Computed values

With GGA-PBEsol, we obtain for the (010) ordered W$_{0.5}$Mo$_{0.5}$Si$_2$ surface in Cmmm, #65 (11.7 Å thin film) a vacuum work function of 4.50 eV.

With GGA-PBE, we obtain for a fluorine substitutional on oxygen (FO) (6-fold site) in Sr$_2$TiRuO$_6$ in I4/m, #87 (doped with 16.7% fluorine) (remark: doubtful) a DOS near E$_F$ (about ±0.4 eV) of 0.279 states/eV per atom and a spin polarization near the Fermi level of -57.39 %.

With GGA-PBEsol, we obtain for a 2D sheet of ordered Hf$_{0.5}$Zr$_{0.5}$S$_2$ in P2/m, #10 (thickness 1 layer) (remark: doubtful: it includes the strain energy of another functional's geometry) a formation energy of -1.59 eV atom⁻¹.

With GGA-PBEsol, we obtain for the (100) surface of Ti2PtPdSi2 in Pmn21 (5.7 Å film) a vacuum work function of 4.28 eV.

With r²SCAN, we obtain for the (001) TiW surface in P2$_1$/m, #11 (20.5 Å thin film) a surface energy γ of 2.49 J/m².

With PBE+rVV10L, we obtain for a 2D sheet of MoTe$_2$ in P2$_1$/m, #11 (3L) a vacuum work function of 4.51 eV. In experiments on MoTe2 (1T' (monoclinic), P21/m), the work function is 4.5 eV (film, UPS).

Calculations on FePtNi in P3m1 with GGA-PBEsol yield a DOS near E$_F$ (about ±0.2 eV) of 0.862 states/eV per atom, an average Fermi velocity of 4.022 10⁵ m/s, a spin polarization near the Fermi level of -57.74 %, a modulus of rigidity (Hill average) of 99.73 GPa, a Young's modulus (Voigt–Reuss–Hill average) of 261.4 GPa and a C11 of 399.0 GPa.

With GGA-PBEsol, we obtain for the (001) Pd surface (13.8 Å thin film) a DOS near E$_F$ (about ±0.2 eV) of 2.266 states/eV per atom.

Calculations on a 2D sheet of BiSbS$_3$ in Pnma, #62 (2L) with HSE06@PBE yield a calculated smallest direct gap of 1.950 eV.

With RPBE, we obtain for a neutral P vacancy (next to 3 B and 1 Ga) in GaBP2 in P3m1 (36-atom cell) a total spin moment m$_s$ of the cell of 0.926 μB and a largest atomic spin magnetic moment of 0.039 μB.

Calculations on PtCuAl$_2$ in P2$_1$, #4 with MACE-MPA-0 (machine-learned potential) yield a bulk modulus B$_0$ of 155 GPa.

With r²SCAN, we obtain for the neutral bromine self-interstitial ($\mathrm{Br_{i}}$) in vacancy-ordered double perovskite Rb$_2$SnBr$_6$ (relative to the pure elements, supercell of 36 atoms) (remark: doubtful: it includes the strain energy of another functional's geometry) a defect formation enthalpy ΔH$_f$ of 1.91 eV.

Calculations on a neutral Ge-on-Mg antisite in MgGeN2 in R3m (28-atom cell) with GGA-PBEsol yield an average displacement of first-nearest-neighbor atoms away from the defect site of -0.125 Å and a largest atomic shift in the host crystal of 0.153 Å.

With GGA-PBEsol, we obtain for the (110) rock-salt ThS surface (10.0 Å thin film) a vacuum work function of 3.05 eV. As measured, ThS (Fm-3m) has a work function of 3.4 eV (Richardson value, A = 100 A/cm2K2, thermionic emission).

With MACE-MPA-0 (machine-learned potential), we obtain for HfTiGe2Si2 in C2 a lowest zone-centre optic mode frequency (negative when imaginary) of 97.16 cm^-1.

With HSE06@PBE, we obtain for Bi$_2$Sb$_2$S$_3$Te$_2$Se in Cm, #8 a calculated smallest direct gap of 0.868 eV.

With GGA-PBEsol, we obtain for TiGeSi in Fdd2, #43 a formation energy of -0.57 eV atom⁻¹.

Calculations on the (111) PtCu$_3$ surface in Pm$\bar{3}$m, #221 (8.6 Å thin film) with GGA-PBEsol yield a vacuum work function of 5.09 eV.

Calculations on ordered Ga$_{0.2}$Al$_{0.8}$Sb in R3m, #160 with r²SCAN yield a mean atomic volume of 29.3 Å³ per atom.

With GGA-PBEsol, we obtain for the (001) surface of V4GaS8 in F-43m (14.4 Å film) a vacuum work function of 5.25 eV.

Calculations on ordered PbTe$_{0.75}$S$_{0.25}$ in Pm$\bar{3}$m, #221 with PET-OMAD-S (machine-learned potential) yield a bulk modulus B$_0$ of 45 GPa.

Calculations on a fluorine substitutional on oxygen (FO) in NiO in R$\bar{3}$m, #166 (substitution level 1/14) with GGA-PBE (remark: doubtful) yield a total spin moment m$_s$ of the cell of 0.000 μB and a largest atomic spin magnetic moment of 1.396 μB.

Calculations on a 2D sheet of alpha-SnO (2L) with r2SCAN+D3(BJ) yield a calculated electronic band gap of 1.24 eV. Measurements on SnO (P4/nmm) find an optical gap of 4.2 eV (nanostructure, 1 layer, electron energy-loss onset).

Calculations on a neutral germanium monovacancy (VGe) (site 1 of 2) in α-Ge$_3$N$_4$ (Ge-rich limit, 28-atom supercell) with SCAN (remark: doubtful: it includes the strain energy of another functional's geometry) yield a defect formation enthalpy ΔH$_f$ of 9.07 eV.